## alpha-Bi₂SeO₅, +4.5% (010) biaxial strain
sX-LDA results
calculated minimum direct band gap: 4.199 eV

## CaC2 (P42/mnm)
HSE06 results
calculated minimum direct band gap: 3.603 eV

## C20H16Br2 (P-1), -1.6% biaxial strain in the (001) plane
HSE06+D3 results
calculated minimum direct band gap: 4.323 eV
strain energy: 0.580 meV atom⁻¹
avg. in-plane stress (+ = tension): -0.317 GPa

## SbS2 (C2/m), +1.5% biaxial strain in the (001) plane
r2SCAN+D3(BJ) results
calculated minimum direct band gap: 1.485 eV

## γ-GaSe (R3m), uniaxial [112̄0] strain of +0.5%
HSE06+D3 results
calculated minimum direct band gap: 1.854 eV
hole eff. mass (directional harmonic avg.): 0.356 m_0
experiment: GaSe (phase not stated): hole mass 0.5 m_e (density-of-states, approximate value, p-type, Hall constant); unstrained GaSe (R3m): band gap 2.01 eV (295 K, photoluminescence peak)

## ZnCd₅Se₃Te₃ (Pm)
HSE06 results
calculated minimum direct band gap: 1.004 eV

## Ca₂ZrTiN₄ (P4mm)
LDA results
calculated minimum direct band gap: 0.914 eV

## scheelite-type CaWO₄
HSE06 results
calculated minimum direct band gap: 5.594 eV

## In2TiF6 (P-3m1), +1.6% uniaxial strain along [1-100]
N12-SX results
calculated minimum direct band gap: 3.883 eV

## Hf₂FePdP₂ (P4̄m2)
HSE06 results
calculated minimum direct band gap: 1.838 eV
hole eff. mass (directional harmonic avg.): 0.714 m_0

## Al4S4BrClI2 (P1)
vdW-DF2 results
calculated minimum direct band gap: 1.807 eV

## Li₈TiSnO₈ (Amm2)
LDA results
calculated minimum direct band gap: 3.469 eV

## HfSe3 (P21/m), -1% uniaxial strain along [100]
HSE06+D3 results
calculated minimum direct band gap: 1.351 eV
strain energy: 0.892 meV atom⁻¹
uniaxial stress (tension positive): -1.154 GPa

## InWN₃ (Pmc2₁), +1% (001) biaxial strain
LDA results
calculated minimum direct band gap: 1.065 eV

## CdPb₄S₄Se (R3m), uniaxial [112̄0] strain of +1.5%
WC results
calculated minimum direct band gap: 0.502 eV

## PbHg₂S₃ (P3m1), cell parameters taken from PbCd₂S₃
MS0 results
calculated minimum direct band gap: 0.678 eV